How well do first-principles methods describe Ba2MnMoO6 (Fm-3m)?

Lattice constant a
- calculated, PBEsol: 8.004 Å
- experiment: 8.168 Å (295 K, neutron powder diffraction)

Volume
- calculated, MACE-MPA-0+D3(BJ) (machine-learned potential): 14.17 Å³/atom
- calculated, PET-OMat-S (machine-learned potential): 14.24 Å³/atom
- calculated, PBEsol: 12.82 Å³/atom
- calculated, MACE-MPA-0 (machine-learned potential): 14.47 Å³/atom
- experiment: 13.69 Å³/atom (diffraction)
- experiment: 13.62 Å³/atom (diffraction)